* Na2PuCl6 in C2/m: GGA-PBEsol average volume per atom 28.0 Å³/atom
* La4P4SeS3 in Pmn21: HSE average volume per atom 23.4 Å³/atom
* Co3Pt4Ni2 in C2/m: GGA-PBEsol average volume per atom 12.7 Å³/atom
* La6SbBi5 in C2/m: PET-OMat-S (machine-learned potential) average volume per atom 36.7 Å³/atom
* Mg2NiSi in P63/mmc: r²SCAN average volume per atom 15.6 Å³/atom
* HfMn2P2 in I4/mmm: r²SCAN average volume per atom 12.9 Å³/atom
* Cd2Hg2ZnSe3S2 in Cm: Stillinger-Weber (force field) average volume per atom 25.6 Å³/atom
* CaAs2 in P21/m: optB88-vdW average volume per atom 23.5 Å³/atom
* FeIr2 in P-3m1: MACE-MPA-0 (machine-learned potential) average volume per atom 13.7 Å³/atom
* KAgLa2Cd2F12 in P-6: GGA-PBEsol average volume per atom 13.7 Å³/atom
* LaCoIr in Imma: r²SCAN average volume per atom 17.4 Å³/atom
* AlCu in P21/m: EAM (force field) (remark: doubtful: it relaxed to a cell whose proportions differ from the given one's by over 8%) average volume per atom 12.7 Å³/atom; vs experimental value: AlCu (C2/m): volume 14.03 Å³/atom (diffraction)
* PdNi2B in Cmcm: HSE12+SOC (remark: doubtful: it relaxed to a cell whose proportions differ from the given one's by over 8%) average volume per atom 10.2 Å³/atom
* Sn2AsTe in R3m: GGA-PBEsol average volume per atom 27.0 Å³/atom
* SrCd2Ge2 in I4/mmm: PET-OMAD-S (machine-learned potential) average volume per atom 23.2 Å³/atom; vs experimental value: volume 24.18 Å³/atom (diffraction)
* KNi2TeSe in Cmcm: HSE average volume per atom 22.1 Å³/atom